First-principles data

1. CsRb2TaSe4 (space group I-42m): PBEsol formation enthalpy -1.08 eV atom⁻¹
2. Zn₇Se₅Te₂ (space group R3m): r2SCAN hole eff. mass (directional harmonic avg.) 0.289 m_e
3. HfZr₂C₂ (space group R-3m), on the lattice of HfTi2C2: rVV10 density of states within about 0.2 eV of the Fermi energy 0.365 states/eV per atom
4. ordered Ba₀.₅Ca₀.₅Se (space group P6₃/mmc), on the lattice of BaCaS2: PBEsol+D3(BJ) computed E_g 1.38 eV
5. In2Ga3P4Sb (space group R3m), +1.6% biaxial strain in the (0001) plane: PBEsol mean atomic volume 24.4 Å³ per atom
6. Mo₂RhAl₉ (space group P312): PET-MAD-S 1.6 (machine-learned potential) (remark: without LO-TO splitting) ω_max(Γ) 374 cm-1
7. ordered ZnSe₀.₅Te₀.₅ (space group R3m): HISS mean atomic volume 25.5 Å³ per atom
8. NbRu2Al (space group Fm-3m): HISS (remark: doubtful) computed E_g^dir 0.954 eV
9. In₂AlN₂P (space group P3m1): HISS density of states within about 0.4 eV of the Fermi energy 0.024 states/eV per atom
10. TaNi (space group P2₁/m): LDA density of states within about 0.2 eV of the Fermi energy 1.008 states/eV per atom, mean magnitude of the group velocity on the Fermi surface 3.264 10⁵ m/s
11. TiTaWGa (space group F-43m): PBEsol (remark: doubtful: the average over energy may be far from the value at the Fermi level itself, and can even change the other way) density of states within about 0.2 eV of the Fermi energy 0.394 states/eV per atom
12. In₄P₂AsSb (space group P-4m2): PBEsol (remark: without LO-TO splitting) ω_max(Γ) 302 cm-1
13. Ba2ZnH6 (space group P-3m1), +1.2% biaxial strain in the (0001) plane: r2SCAN static dielectric constant 16.2
14. CrFe5Pd4 (space group Cmmm): PBEsol (remark: doubtful: the cell and its end members may not have kept one structure) mixing energy relative to Cr₃Pd₂ and Fe₃Pd₂ in the I4/mmm structure 15.00 meV/atom
15. t-lanthanum orthovanadate: PBEsol mean atomic volume 14.9 Å³ per atom; vs expt.: LaVO4 (P21/c): volume 13.90 Å³/atom (293 K, diffraction)
16. TiP-type ZrAs (space group P63/mmc), started as P63/mmc: r2SCAN formation enthalpy -1.35 eV atom⁻¹